Calculated properties

r2SCAN, from the Fermi surface run on Rh₄Mg₃Sb (R3̄m, no. 166) finished: direction-averaged plasma frequency = 4.01 eV
r2SCAN, from the Fermi surface run on Zr5Si3N (P63/mcm) finished: direction-averaged plasma frequency = 2.62 eV
r2SCAN+rVV10, from the Fermi surface run on 1T'-TaTe₂ (C2/m, no. 12) finished: direction-averaged plasma frequency = 2.29 eV [measured: plasma energy = 2.83 eV (in the basal plane, 300 K, ab-plane reflectance)]
r2SCAN, from the Fermi surface run on PtY₄Te (Pnma, no. 62) finished: direction-averaged plasma frequency = 2.06 eV
r2SCAN+rVV10, from the Fermi surface run on Bi2Ge3Te6 (R3m) finished: direction-averaged plasma frequency = 0.82 eV
r2SCAN, from the Fermi surface run on hexagonal Laves phase Be₂V finished: direction-averaged plasma frequency = 2.87 eV
r2SCAN+rVV10, from the Fermi surface run on Nb₃SeS₃ (P2₁/m, no. 11) finished: direction-averaged plasma frequency = 1.82 eV
r2SCAN+rVV10, from the Fermi surface run on Zn₃LiSe₄ (I4̄2m, no. 121) finished: direction-averaged plasma frequency = 2.89 eV
r2SCAN, from the Fermi surface run on Y₂Si₃ (Imm2, no. 44) finished: direction-averaged plasma frequency = 2.48 eV
r2SCAN, from the Fermi surface run on Al₃Zn (Pm3̄m, no. 221) finished: direction-averaged plasma frequency = 12.17 eV
r2SCAN+rVV10, from the Fermi surface run on Ti₈Li₅O₁₆ (P1, no. 1) finished: direction-averaged plasma frequency = 1.82 eV
r2SCAN, from the Fermi surface run on MoZrGe (Pnma, no. 62) finished: direction-averaged plasma frequency = 2.98 eV
r2SCAN, from the Fermi surface run on TiSc₃N₄ (Cmmm, no. 65) finished: direction-averaged plasma frequency = 4.77 eV
r2SCAN, from the Fermi surface run on Nb₅BaO₈ (P4/m, no. 83) finished: direction-averaged plasma frequency = 2.32 eV
r2SCAN+rVV10, from the Fermi surface run on Ca3Au2Bi2 (Immm) finished: direction-averaged plasma frequency = 2.20 eV
r2SCAN, from the Fermi surface run on RuP (Pnma) finished: direction-averaged plasma frequency = 2.01 eV
r2SCAN, from the Fermi surface run on NbZrP (Pnma, no. 62) finished: direction-averaged plasma frequency = 3.23 eV
r2SCAN, from the Fermi surface run on Hf3SnC (Cmcm) finished: direction-averaged plasma frequency = 3.89 eV
r2SCAN, from the Fermi surface run on Ru₆LiP₄ (P6̄m2, no. 187) finished: direction-averaged plasma frequency = 2.91 eV
r2SCAN, from the Fermi surface run on NiSc (Pm3̄m, no. 221) finished: direction-averaged plasma frequency = 6.58 eV
r2SCAN, from the Fermi surface run on Al₂Nb₅C₃ (R3̄m, no. 166) finished: direction-averaged plasma frequency = 3.30 eV
r2SCAN+rVV10, from the Fermi surface run on Pt₂Te₃ (R3̄m, no. 166) finished: direction-averaged plasma frequency = 2.30 eV
r2SCAN+rVV10, from the Fermi surface run on Ni₃KS₃ (P6₃/m, no. 176) finished: direction-averaged plasma frequency = 2.41 eV
r2SCAN+rVV10, from the Fermi surface run on Y₄As₃ (R3̄m, no. 166) finished: direction-averaged plasma frequency = 2.24 eV
r2SCAN, from the Fermi surface run on Y3GeN2 (P63/mmc) finished: direction-averaged plasma frequency = 3.41 eV
r2SCAN+rVV10, from the Fermi surface run on BiPt₂La₄ (Cmcm, no. 63) finished: direction-averaged plasma frequency = 2.13 eV
r2SCAN, from the Fermi surface run on Al₃Ag (Pmmn, no. 59) finished: direction-averaged plasma frequency = 8.01 eV
r2SCAN, from the Fermi surface run on Nb₂ZrC₃ (Immm, no. 71) finished: direction-averaged plasma frequency = 6.10 eV
r2SCAN, from the Fermi surface run on MoNb (Pm3̄m, no. 221) finished: direction-averaged plasma frequency = 8.41 eV
r2SCAN+rVV10, from the Fermi surface run on SnPt₄Pd₄ (I4/mmm, no. 139) finished: direction-averaged plasma frequency = 5.50 eV
r2SCAN, from the Fermi surface run on InZr₃N (Pm3̄m, no. 221) finished: direction-averaged plasma frequency = 2.24 eV
r2SCAN+rVV10, from the Fermi surface run on Sb3Se2 (R-3m) finished: direction-averaged plasma frequency = 4.13 eV